First-principles data

ordered Hf0.75Ti0.25N (C2/m), N-site B (B_N) (site 1 of 5), 1/24 substitution by r2SCAN → length of lattice vector a 10.02 Å, unit-cell edge length b 4.487 Å, cell parameter along the c axis 8.957 Å, average distance from the dopant site to its 6 nearest neighbors 2.214 Å, volume change per atom 0.784 %
Tl5BiSe4 (C2/m), (110) face, 8.3 Å thick film by LDA → calculated direct gap Eg,dir 1.492 eV
MgTi3O6, (11-20) surface slab, ~8 Å thick, indexed on the ordered crystal's axes, outermost O replaced by C by PBEsol → average nearest-neighbour interatomic distance 1.837 Å, geometric thickness (center to center of the outermost atoms) 7.036 Å, substituent–host nearest-neighbor distance in the film 1.914 Å
ReOCl4 (I4), O-site P (P_O), 1/5 substitution by r2SCAN+rVV10 → M_tot per cell 4 Bohr magnetons, highest spin moment of any atom 0.378 Bohr magnetons
RbFeO6I (P312), neutral Ar interstitial, 27-atom cell by HLE16 (remark: doubtful) → calculated largest gap near EF 0.811 eV
CaCu2Al2 (I4/mmm), (100) face, 6.2 Å thick film by HSE06 (remark: doubtful: it includes the strain energy of another functional's geometry) → γ_surf 1.12 J/m2
Zr4TaN4 (I4/m) by PET-MAD-S 1.6 (machine-learned potential) (remark: without LO-TO splitting) → top zone-centre optical mode 541 cm⁻¹
Pb4STe2Se (I4/mmm) by LDA → calculated band gap 0.28 eV
Rh2NiAl3 (P4/mmm), neutral Al vacancy (8-fold site), 24-atom cell by HSE06 → near-Fermi-level density of states (DOS, window half-width ≈ 0.4 eV) 0.237 states/eV per atom
Cu6BiO8 (Fm-3m) by r2SCAN+D3(BJ) → near-Fermi-level density of states (DOS, window half-width ≈ 0.4 eV) 0.555 states/eV per atom
TaWS4 (Pmmn), nanosheet, number of layers: 3 by r2SCAN+D3(BJ)+SOC → electron work function 6.02 eV
Sb2SeTe2 (P2/m) by vdW-DF3-opt2 → V/N 31.1 Å3/atom [experimental value: Sb2SeTe2 (R-3m): volume 30.32 Å³/atom (302 K, diffraction)]